Within r²SCAN+SOC, MoSeS [P-3m1, no. 164] (remark: The undoped crystal's own electrons and holes change the coefficient by 10 μV/K or more up to 10¹⁹ per cm³ at 900 K, and the second set's often at heavier doping and lower temperature too. Those values hang on the gap, and on giving electrons and holes the same relaxation time. r2SCAN usually makes a gap too narrow. HSE06 gives these bands a gap of 1.29 eV) is found to have a thermoelectric power of the undoped crystal parallel to the a axis at 600 K of -57 uV/K, a thermoelectric power of the undoped crystal parallel to the a axis at 900 K of -16 uV/K, an intrinsic c-axis thermopower at 600 K of -705 uV/K and an intrinsic c-axis thermopower at 900 K of -576 uV/K.

Within DFT (r2SCAN), InMo4O6 [P4/mbm, no. 127] is found to have a formation enthalpy of -1.74 eV/atom.

Within r²SCAN+SOC, electron carriers in SrY2O4 [Fd-3m, no. 227] is found to have a thermopower S with 1e+18 carriers/cm³ at 900 K of -554 uV/K, a thermopower S with 1e+19 carriers/cm³ at 900 K of -359 uV/K, a thermopower S with 1e+20 carriers/cm³ at 900 K of -183 uV/K and a thermopower S with 1e+21 carriers/cm³ at 900 K of -97 uV/K.

Within DFT (r2SCAN), IrAsS [Pca2_1, no. 29] (remark: signs depend on the cell's orientation) is found to have a piezoelectric tensor component e15 of -0.08 C/m2, a piezoelectric tensor component e24 of 0.04 C/m2, a piezoelectric tensor component e31 of -0.01 C/m2, a piezoelectric tensor component e32 of 0.17 C/m2 and a piezoelectric tensor component e33 of 0.11 C/m2.

As measured, AgBr (Fm-3m) has a volume of 24.04 Å³/atom (diffraction). Within DFT (r2SCAN), bromargyrite (AgBr) is found to have a V/N of 24.2 Å^3/atom.

Within DFT (r2SCAN), BaTa2N4 [Cc, no. 9] (remark: signs depend on the cell's orientation) is found to have an electrooptic constant r13 of -0.68 pm/V, an electrooptic constant r51 of 0.40 pm/V, an electrooptic constant r62 of 0.24 pm/V and an electrooptic constant r21 of 0.22 pm/V.

Within HSE06+SOC, hole-type charge carriers in MgSnAsP [Cc, no. 9] is found to have a maximum S²σ/τ at 300 K for abs(S) ≥ 100 μV/K of 8.4 ×10¹⁰ W/(m K² s).

Within r²SCAN and HSE06, La2Fe2O3S2 [I4/mmm, no. 139] is found to have a low-frequency dielectric constant of 25.0.